DFT results

tetragonal PdCu3 (I4/mmm, #139), (114) slab / r2SCAN / vacuum work function 4.8 eV
cubic Hf3N4 (I-43d) / r2SCAN / bulk modulus 216 GPa [observed: bulk modulus = 227 GPa (powder, compression measurements)]